Ti8Fe6IrRh (I4/mmm, No. 139) by DFT-r2SCAN (remark: doubtful) -> heat of formation -0.42 eV per atom
CrMn3Ni2 (Amm2, No. 38), +2.4% (001) biaxial strain, out-of-plane dimension fixed by DFT-r2SCAN -> DOS near EF (about ±0.2 eV) 1.331 states/eV per atom, strain energy per atom 22.41 meV per atom, avg. in-plane stress (+ = tension) 13.48 GPa
TaC (P6_3/mmc, No. 194) by DFT-r2SCAN -> DOS near EF (about ±0.2 eV) 0.388 states/eV per atom, mean Fermi velocity ⟨vF⟩ 6.845 10⁵ m/s
FePb (P6/mmm, No. 191) by TM -> net magnetic moment μ 1.15 μB/atom
C10H6F2N4 (P-1, No. 2) by optB88-vdW -> calculated E_gap 1.68 eV
HgCdTe2 (P-4m2) by DFT-HSE06 -> calculated Eg (direct) 0.733 eV
AgInSe2 (P4_2/m, No. 84), under uniaxial strain of +1% in the [100] direction by DFT-PBEsol -> atomic volume 32.0 A^3/atom; vs expt.: unstrained AgInSe2 (I-42d): volume 27.00 Å³/atom (diffraction)
Li7BiO6 (R3), on the lattice of Li7NbO6 by DFT-r2SCAN (remark: doubtful) -> directionally averaged hole effective mass (harmonic mean) 3.016 m_0
Rh6Pt (C2/m, No. 12) by PET-OMat-S (machine-learned potential) -> atomic volume 14.3 A^3/atom
Mo2WPt6Cu3 (Cmmm, No. 65), biaxially strained by -2% in the (001) plane by EAM (force field) -> strain energy per atom 4.668 meV per atom, avg. in-plane stress (+ = tension) -2.705 GPa
Cu3ZnAl2 (P4/mmm) by PET-MAD-S 1.6 (machine-learned potential) -> bulk modulus B 119 GPa
Cd5ZnS2Te4 (Cm, No. 8), biaxially strained by -1.5% in the (001) plane by DFT-PBEsol -> conduction-band effective mass 0.07 m_0